First-principles data

Calculations on Cd$_2$CrGe$_2$ (cadmium chromium germanide) in Imm2 with PET-OMat-S (machine-learned potential) yield a cell volume per atom of 22.3 Å³/atom.
Calculations on HgSbO$_2$ in R$\bar{3}$m with PBEsol (remark: doubtful: it relaxed to a cell whose proportions differ from the given one's by over 8%) yield a computed VBM–CBM gap of 0.00 eV.
With PBE+D3(BJ), we obtain for MoVS$_4$ (molybdenum vanadium sulfide) in P$\bar{6}$m2 (ε$_{biax}$ = +1% in the (0001) plane) a cell volume per atom of 17.1 Å³/atom.
With PBE, we obtain for ZrHf$_3$O$_8$ (zirconium hafnium oxide) in C222 (lattice parameters set to ZrTi$_3$O$_8$ values) a computed minimum vertical band gap of 4.536 eV.
With PBE, we obtain for MgMn$_3$S$_4$ (magnesium manganese sulfide) in P$\bar{3}$m1 (at 1.5 GPa) a net magnetization of 0.62 Bohr magnetons per atom.
Calculations on LaInSTe in R3m with PBE yield a formation enthalpy of -1.33 eV/atom.
With TPSS, we obtain for fcc gold a cell volume per atom of 17.5 Å³/atom. Experiment gives Au (Fm-3m) a volume of 16.96 Å³/atom (diffraction).
Calculations on Al4Se3S in P3m1 (+1% uniaxial strain along [11-20], other dimensions held) with PBE+D3(BJ) yield an average distance from each atom to its closest neighbor of 2.420 angstrom, a shortest Se nearest-neighbour distance of 2.442 angstrom and a longest Se bond length in the first coordination shell of 2.447 angstrom.
Calculations on NiPt2P2O10 in P21/c with PBE+U yield a formation enthalpy of -1.73 eV/atom.
With PBE, we obtain for CsLi$_3$O$_2$ (cesium lithium oxide) in P$\bar{3}$m1 a formation enthalpy of -1.43 eV/atom.
With HSE06@PBE, we obtain for cubic diamond (carbon) (at 12 GPa) a computed VBM–CBM gap of 5.32 eV. As measured, C (diamond, Fd-3m) at ambient pressure has a band gap of 5.5 eV.
Calculations on TaVO$_5$ (tantalum vanadium oxide) in I4mm (at 12 GPa) with PBE yield a computed VBM–CBM gap of 0.39 eV.
With vdW-DF-cx, we obtain for NbS$_2$ (niobium disulphide) in P$\bar{3}$m1 (lattice parameters set to PtS$_2$ values) a stiffness matrix element C13 of 100.8 GPa, a stiffness matrix element C33 of 188.4 GPa and a stiffness matrix element C44 of 85.60 GPa.
With RPBE+SOC, we obtain for intermetallic Nb$_3$Mo$_3$PtAl in R3 (under uniaxial strain of +1% in the [0001] direction) a density of electronic states g(E) within roughly 0.2 eV on either side of the Fermi level of 1.210 states/eV per atom.
With HSE06+D3(BJ), we obtain for Hg5Zn3S4Se4 in Cm a computed VBM–CBM gap of 0.65 eV.
With r2SCAN, we obtain for rhombohedral BiAlO$_3$ in R3c a cell volume per atom of 11.1 Å³/atom.
With PBE, we obtain for FeCoGa2 in P4/mmm (-3.6% uniaxial strain along [110]) a density of electronic states g(E) within roughly 0.2 eV on either side of the Fermi level of 0.739 states/eV per atom, a mean Fermi velocity ⟨v$_F$⟩ of 2.652 10⁵ m/s, a spin polarization near E$_F$ of -55.74 % and a largest local magnetic moment (spin contribution) of 0.601 μ_B.
With r2SCAN, we obtain for rock-salt tin monoselenide an arithmetic mean of the Voigt and Reuss shear moduli of 31.90 GPa, a Young's modulus (Voigt–Reuss–Hill average) of 79.93 GPa, a stiffness matrix element C11 of 137.1 GPa, a stiffness matrix element C12 of 12.35 GPa, a stiffness matrix element C44 of 19.65 GPa and a ν$_H$ of 0.253. When SnSe (Pnma) is measured, the Young's modulus is 26.4 GPa (ultrasonic pulse echo). When SnSe (α, Pnma) is measured, the shear modulus is 16 GPa and the Poisson's ratio is 0.22.
Calculations on CsMnF$_5$ (cesium manganese fluoride) in Pmc2$_1$ with PBE+U yield a lattice constant a of 5.499 angstrom, a lattice constant b of 8.140 angstrom and a unit cell dimension c of 11.53 angstrom.
With PET-OMat-S (machine-learned potential), we obtain for MgSiN2 in P3m1 (remark: without LO-TO splitting) a highest phonon wavenumber at q = 0 (without LO–TO splitting) of 1014 1/cm. Measurements on MgSiN2 (wurtzite-derived orthorhombic, Pna21) find a highest zone-centre phonon of 1026 cm⁻¹ (powder, Raman).
Calculations on rock-salt zirconium mononitride in Fm$\bar{3}$m with PBE yield a volumetric mass density of 7.178 g cm⁻³, an average distance from each atom to its closest neighbor of 2.300 angstrom, a lattice constant a of 4.601 angstrom and a d$_{min}$(Zr–any atom) of 2.300 angstrom. In the lab, it shows a density of 7.32 g/cm³ (cubic, 293 K) and a = 4.567 Å (NaCl type).
With HSEsol, we obtain for BaTiO$_3$ (BTO) in Amm2 a computed minimum vertical band gap of 4.299 eV. Experimentally, BaTiO3 (P4mm) has a smallest direct gap of 3.05 eV (298 K, optical absorption).
With WC, we obtain for β′-AuZn a computed VBM–CBM gap of 0.00 eV. As measured, it has a band gap of 0 eV (CsCl type, a metal, no gap).
With PBE, we obtain for CoNi$_3$Si$_8$ (cobalt nickel silicide) in Pmmm a density of electronic states g(E) within roughly 0.4 eV on either side of the Fermi level of 0.210 states/eV per atom.